Computed values

Compound	Symmetry	System	Method	Remark	Computed band gap [eV]	lab value
3R-tungsten disulfide	No. 160	2D sheet, thickness of 3 layers	HSE06@PBE	-	1.6	WS2 (R3m): optical gap = 2.0 eV (nanostructure, 1 layer, 295 K, photoluminescence)
rhombohedral InAlSb2	No. 160	(11-20) surface plane, 4.5 Å thick film	PBEsol	-	1.2	-
rhombohedral Pt3Se5S	No. 146	2D sheet, thickness of 2 layers	LDA	-	0.2	-
InGaPAs	Pm	-	HSE06@PBE	-	1.2	-
BaSnF4	P4/nmm	sheet, 1 layer	HSE06@PBE	-	5.2	-
zinc-blende indium antimonide	-	(110) surface plane, 11.7 Å thick film	r2SCAN	-	0.8	bulk InSb (cubic, F-43m): band gap = 0.18 eV (300 K)
indium	-	thin (001)-oriented layer, ca. 13 Å thick	rSCAN	-	0.0	-
monoclinic silica	No. 4	(100) surface plane, 13.0 Å thick film	PBE0@PBE	-	4.7	bulk SiO2 (phase not stated): band gap = 9.0 eV (300 K)
cubic BAs	F-43m	(110) surface, 8.4 Å film	LAK	-	0.9	BAs (cubic, F-43m): band gap = 2.1 eV (single crystal, (110) face, approximate, interior of cleaved surface, p-type, possible tip-induced band bending, scanning tunnelling spectroscopy)
PbSnTeSe	P4/mmm	-	rev-vdW-DF2	-	0.0	-
zinc-blende beryllium sulfide	No. 216	-	r²SCAN0	-	5.1	band gap = 5.5 eV
rhombohedral RhCo	No. 166	(11-20) surface plane, 5.2 Å thick film	r2SCAN	-	0.0	-
tetragonal Pb4TeSSe2	No. 99	(110) surface plane, 6.1 Å thick film	PBEsol	-	1.0	-
rock-salt potassium fluoride	-	-	LDA	-	6.0	band gap = 10.8 eV
hexagonal indium monotelluride	No. 194	2D sheet, thickness of 2 layers	HSE06	-	1.5	InTe (P63/mmc): band gap = 1.8 eV (film, 2 layers, scanning tunnelling spectroscopy)
AlN	Fm-3m	(001) surface, 10.1 Å film	HSE06	-	4.3	bulk AlN (2H, P63mc): band gap = 6.2 eV (300 K)
monoclinic HfMoO5	No. 8	(010) surface plane, 3.8 Å thick film	PBEsol	doubtful: the cells may differ in a second way, such as a distortion that only some of them made, so their differences needn't come from the stated change	2.5	-
rhombohedral W3Re	No. 166	(0001) surface plane, 5.4 Å thick film	r2SCAN	-	0.0	bulk W3Re (A15, Pm-3n): band gap = 0 eV (a metal, no gap)
Ta2Mo2O11	R-3m	-	HSE06@PBE	-	4.4	-
monoclinic Bi4S3Te3	No. 12	2D sheet, layer number N = 1	PBE+D3	-	0.5	bulk Bi2Te1.5S1.5 (alloy, R-3m): band gap = 0.2 eV (ARPES at 10-80 K)
orthorhombic Ti2CrSi6	No. 21	-	PBE	-	0.0	-
Ge4SnSiN8	Pm	-	HSE06@PBE	-	3.3	-
4H-SnS2	P63mc	sheet, 4 layers	LDA	-	1.1	bulk SnS2 (4-layer polytype, P63mc): band gap = 2.22 eV (optical absorption)
monoclinic InGa2AlO6	No. 8	-	PBE0+D3(BJ)-ATM	-	4.3	-
monoclinic HZO	No. 11	(010) surface plane, 7.1 Å thick film	HSE06@PBE	-	5.4	-
tetragonal hafnium oxide	-	(100) surface plane, 3.5 Å thick film	HSE06@PBE	-	5.7	bulk HfO2 (phase not stated): band gap = 5.8 eV
CdSb-type zinc monoantimonide	-	(010) surface plane, 7.7 Å thick film	PBE	-	0.6	bulk ZnSb (Pbca): band gap = 0.5 eV
rhombohedral In2AlGaO6	No. 146	-	LDA	-	2.0	-
B2 MgAu	Pm-3m	-	WC	-	0.0	-
Ba2Sr2BiSb	Imm2	-	PBE	-	0.0	-
cubic AuSn2	No. 225	-	LDA	-	0.0	AuSn2 (Pbca): band gap = 0 eV (a metal, no gap)
monoclinic SrPbS2O6	No. 6	-	HSEsol	-	4.8	-